Simulation summary

PBEsol gives C4GeSi3 in No. 156 (on the lattice of PbSi3C4) a C33 of 357.1 GPa and a C44 of 130.6 GPa. r2SCAN predicts that AlGa3O6 in No. 146 has a directional harmonic mean hole mass ⟨1/mh*⟩⁻¹ of 1.492 m0. In experiments on unstrained HgS (F-43m), the volume is 25.05 Å³/atom (diffraction). WC gives HgS in No. 186 (+2.25% biaxial strain in the (0001) plane) a V/N of 26.6 A^3/atom. PET-OMat-S (machine-learned potential) gives Ni4SiV3 in No. 6 a lowest zone-center optical phonon frequency (negative if imaginary) of 102.8 cm-1.